Simulation summary

A neutral Fe vacancy (VFe) in FeNaGe2O6 (C2/c) (periodic cell with 40 atoms) was studied in DD-r2SCANH (remark: not the ground state; doubtful), where its theoretical largest gap near EF equals 1.547 eV. Within HSE12, Sc substituting for Y (6-fold site) in Y3CuO6 (P-1) (1 in 9) (remark: doubtful) is found to have a theoretical largest gap near EF of 2.860 eV. Within DFT-HSE06, Te substituting for At (TeAt) (22-fold site) in BaH2At (Cm) (1/8 substitution) is found to have a theoretical largest gap near EF of 2.956 eV and a theoretical E_gap (HOMO-LUMO) of 0.000 eV. Ni substituting for Au (NiAu) in AuCs5As2 (R-3m) (1/4 substitution) was studied in r2SCAN+rVV10 (remark: doubtful: the run may have ended in a false, metastable or unconverged electronic or spin state), where its theoretical largest gap near EF equals 0.536 eV and its theoretical E_gap (HOMO-LUMO) equals 0.000 eV. As substituting for Te (AsTe) (next to 1 Cd and 3 Zn) in Zn4Cd3S3Te4 (R3m) (1/12 substitution) was studied in PBE0-1/3 (remark: doubtful: the run may have ended in a false, metastable or unconverged electronic or spin state), where its theoretical largest gap near EF equals 0.841 eV, its theoretical E_gap (HOMO-LUMO) equals 0.000 eV, its total magnetic moment per cell equals 0.000 Bohr magnetons and its maximum local spin moment equals 0.125 Bohr magnetons. Within r2SCAN+rVV10, a neutral Sb vacancy (VSb) (site 2 of 2) in GeSb2Se4 (R3m) (periodic cell with 28 atoms) is found to have a theoretical largest gap near EF of 0.340 eV and a theoretical E_gap (HOMO-LUMO) of 0.000 eV. BaO8Cl2 (Fddd) was studied in DFT-HSE06, where its theoretical largest gap near EF equals 8.005 eV and its theoretical E_gap (HOMO-LUMO) equals 8.005 eV. Within DFT-HSE06, a neutral interstitial H atom (H_i) in SnSr2S3Se (Ama2) (periodic cell with 28 atoms) is found to have a theoretical largest gap near EF of 1.434 eV, a theoretical E_gap (HOMO-LUMO) of 0.918 eV, a total magnetic moment per cell of 1 Bohr magnetons and a maximum local spin moment of 0.190 Bohr magnetons. Within DFT-r2SCAN, Cl substituting for S (5-fold site) in BaLaAgS3 (Cmcm) (1 in 18) is found to have a theoretical largest gap near EF of 2.139 eV and a theoretical E_gap (HOMO-LUMO) of 0.000 eV. Within r2SCAN+rVV10, Hg substituting for Cd (HgCd) in stannite-type CdCu2SiTe4 (1/4 substitution) is found to have a theoretical largest gap near EF of 0.463 eV and a theoretical E_gap (HOMO-LUMO) of 0.463 eV. A neutral Cd-on-Mg antisite (CdMg) in ordered Mg0.5Cd0.5S (Pmc21) (periodic cell with 32 atoms) was studied in DFT (LDA), where its theoretical largest gap near EF equals 1.735 eV and its theoretical E_gap (HOMO-LUMO) equals 1.735 eV. A neutral Al vacancy (VAl) in Al2BaSe2Te2 (Cccm) (periodic cell with 28 atoms) was studied in DFT-r2SCAN, where its theoretical largest gap near EF equals 0.912 eV and its theoretical E_gap (HOMO-LUMO) equals 0.443 eV. Within GW (G₀W₀@r2SCAN), 4H-SiC is found to have a theoretical largest gap near EF of 3.211 eV and a theoretical E_gap (HOMO-LUMO) of 3.211 eV. In the lab, it shows a band gap of 3.2 eV (4H, scanning tunnelling spectroscopy). Within sX-LDA, Na substituting for Hf (NaHf) in zircon-type HfSiO4 (with 16.7% sodium) is found to have a theoretical largest gap near EF of 3.373 eV, a theoretical E_gap (HOMO-LUMO) of 0.000 eV, a total magnetic moment per cell of 3 Bohr magnetons and a maximum local spin moment of 0.516 Bohr magnetons. In the lab, undoped HfSiO4 (amorphous) shows a band gap of 6.0 eV. Within r2SCAN+rVV10, a neutral Se-on-S antisite (SeS) in ordered GaSe0.75S0.25 (C2/m) (periodic cell with 32 atoms) is found to have a theoretical largest gap near EF of 1.569 eV and a theoretical E_gap (HOMO-LUMO) of 1.569 eV. Within DFT-HSE06, P substituting for Mg in ilmenite-type MgGeO3 (R-3) (1 in 8) is found to have a theoretical largest gap near EF of 2.052 eV, a theoretical E_gap (HOMO-LUMO) of 1.382 eV, a total magnetic moment per cell of 1 Bohr magnetons and a maximum local spin moment of 0.385 Bohr magnetons. Experimentally, undoped MgGeO3 (Pbca) has an optical gap of 5.68 eV (polycrystal, 295 K, diffuse reflectance). A neutral Ge vacancy (VGe) in natisite-type TiNa2GeO5 (periodic cell with 36 atoms) was studied in DFT-PBEsol (remark: doubtful), where its theoretical largest gap near EF equals 2.421 eV. A 2D sheet of ZrBrCl was studied in HISS, where its theoretical largest gap near EF equals 1.194 eV and its theoretical E_gap (HOMO-LUMO) equals 1.194 eV. Within r2SCAN+rVV10, P substituting for Si (PSi) in Ge5Si (P21) (1/4 substitution) is found to have a theoretical largest gap near EF of 0.674 eV and a theoretical E_gap (HOMO-LUMO) of 0.000 eV. Be substituting for Zn (BeZn) in chalcopyrite SnZnAs2 (I-42d) (1/8 substitution) was studied in HSE12s, where its theoretical largest gap near EF equals 0.924 eV and its theoretical E_gap (HOMO-LUMO) equals 0.924 eV. Measurements on undoped SnZnAs2 (chalcopyrite, I-42d) find a band gap of 0.73 eV (at Γ). Zn substituting for Cu (ZnCu) in Cs4Cu2SbBi (Amm2) (with 12.5% zinc) was studied in DFT-PBEsol (remark: doubtful: the moment doesn't fit the electron count, so bands are partly filled on this k-mesh), where its theoretical largest gap near EF equals 0.704 eV and its theoretical E_gap (HOMO-LUMO) equals 0.000 eV. Au substituting for Li (AuLi) (site 2 of 2) in hexagonal LiO (with 25% gold) was studied in HSE03, where its theoretical largest gap near EF equals 2.047 eV and its theoretical E_gap (HOMO-LUMO) equals 2.047 eV. Measurements on undoped LiO (P63/mmc) find an optical gap of 3.0 eV (powder, 295 K, UV/Vis diffuse reflectance). Y substituting for Ti (YTi) in ilmenite-type TiNiO3 (1/8 substitution) was studied in DFT-HSE06 (remark: not the ground state), where its theoretical largest gap near EF equals 3.411 eV, its theoretical E_gap (HOMO-LUMO) equals 0.000 eV, its total magnetic moment per cell equals 15 Bohr magnetons and its maximum local spin moment equals 1.708 Bohr magnetons. Within DFT-HSE06, Pb substituting for vanadium (Pb_V) in fergusonite VYO4 (1/4 substitution) is found to have a theoretical largest gap near EF of 3.429 eV, a theoretical E_gap (HOMO-LUMO) of 0.000 eV, a total magnetic moment per cell of 1 Bohr magnetons and a maximum local spin moment of 0.269 Bohr magnetons. In experiments on undoped VYO4 (I41/amd), the optical gap is 4.0 eV (absorption edge, approximate).